Simulation summary

1. triclinic Al₂₄VB₇N₃₂ (P1): r²SCAN (remark: the magnetic order is undecided) largest atom-resolved magnetic moment 1.42 μB, spontaneous magnetization 0.04 T, lowest energy among non-FM spin configurations, referenced to FM 0.0 meV per magnetic atom
2. orthorhombic Ga₁₅Mo₈SbO₄₈ (Fmm2): r2SCANh (remark: the magnetic order is undecided) largest atom-resolved magnetic moment 0.52 μB, spontaneous magnetization 0.00 T
3. Cs8Hg7MnH8F48 (Cm): r²SCAN (remark: the magnetic order is undecided) largest atom-resolved magnetic moment 2.40 μB, spontaneous magnetization 0.03 T, lowest energy among non-FM spin configurations, referenced to FM 0.0 meV per magnetic atom
4. BaV8O16 (P-1): r2SCAN+U (remark: the magnetic order is undecided) largest atom-resolved magnetic moment 1.40 μB, spontaneous magnetization 0.40 T, lowest energy among non-FM spin configurations, referenced to FM 1 meV per magnetic atom
5. monoclinic FePtSb₄ (P2₁/c): r²SCAN largest atom-resolved magnetic moment 1.62 μB, spontaneous magnetization 0.00 T, magnitude of the spin polarization at the Fermi level 0.00 %, lowest energy among non-FM spin configurations, referenced to FM -64 meV per magnetic atom
6. wurtzite CoO (P63mc): r2SCAN+U largest atom-resolved magnetic moment 2.46 μB, spontaneous magnetization 0.00 T, lowest energy among non-FM spin configurations, referenced to FM -56 meV per magnetic atom; vs observed: CoO (NaCl type): ordered moment 3.8 μB (for Co, low temperature, type 2 structure, moment 11.5 deg from [001], neutron diffraction)
7. tetragonal Ta₈Mn (I4/mmm): r²SCAN largest atom-resolved magnetic moment 2.91 μB, spontaneous magnetization 0.13 T, magnitude of the spin polarization at the Fermi level 17 %, lowest energy among non-FM spin configurations, referenced to FM 4 meV per magnetic atom
8. cubic K₆MnF₈ (Fm3̄m): r2SCAN+U (remark: the magnetic order is undecided) largest atom-resolved magnetic moment 4.29 μB, spontaneous magnetization 0.20 T, lowest energy among non-FM spin configurations, referenced to FM 0.0 meV per magnetic atom
9. tetragonal Ir₂Al₃ (I4/mmm): r²SCAN (remark: the magnetic order is undecided) largest atom-resolved magnetic moment 0.34 μB, spontaneous magnetization 0.13 T, magnitude of the spin polarization at the Fermi level 33 %, lowest energy among non-FM spin configurations, referenced to FM 2 meV per magnetic atom
10. rhombohedral CaCr₂F₁₂ (R3̄): r2SCAN+rVV10 (remark: the magnetic order is undecided) largest atom-resolved magnetic moment 0.82 μB, spontaneous magnetization 0.12 T, lowest energy among non-FM spin configurations, referenced to FM 0.0 meV per magnetic atom
11. tetragonal CeCu₂Ge₂ (I4/mmm): r²SCAN (remark: the magnetic order is undecided) largest atom-resolved magnetic moment 0.89 μB, spontaneous magnetization 0.00 T, magnitude of the spin polarization at the Fermi level 0.00 %; vs observed: ordered moment 0.77 μB (polycrystal, for Ce, 1.5 K, neutron powder diffraction)
12. tetragonal Ta₄FeGe (P4/mcc): r²SCAN largest atom-resolved magnetic moment 1.46 μB, spontaneous magnetization 0.00 T, magnitude of the spin polarization at the Fermi level 0.00 %, lowest energy among non-FM spin configurations, referenced to FM -16 meV per magnetic atom